[N12] tetragonal TiNi2Si2 (I4/mmm): formation energy per atom = -0.86 eV atom⁻¹
[r²SCAN+rVV10] Ni4AuCuSn2 (Amm2): formation energy per atom = -0.07 eV atom⁻¹
[LDA] trigonal SrMgAg2In2 (P-3m1): formation energy per atom = -0.32 eV atom⁻¹
[PBEsol] tetragonal lithium indium sulfide (P-4m2): formation energy per atom = -0.94 eV atom⁻¹
[PBEsol] monoclinic ordered Ba0.75Sr0.25CuSb (C2/m): formation energy per atom = -0.70 eV atom⁻¹
[r²SCAN-L] monoclinic ordered Mg1.5Zn0.5OS (C2) (remark: doubtful: it includes the strain energy of another functional's geometry): formation energy per atom = -1.89 eV atom⁻¹
[r2SCAN] NbFe2 (I4/mmm): formation energy per atom = 0.02 eV atom⁻¹ [experimental value: NbFe2 (C14 Laves (MgZn2 type), P63/mmc): formation enthalpy -40.8 kJ/mol (drop solution calorimetry)]
[HSE06] tetragonal Na2Fe2OS2 (I4/mmm): formation energy per atom = -1.23 eV atom⁻¹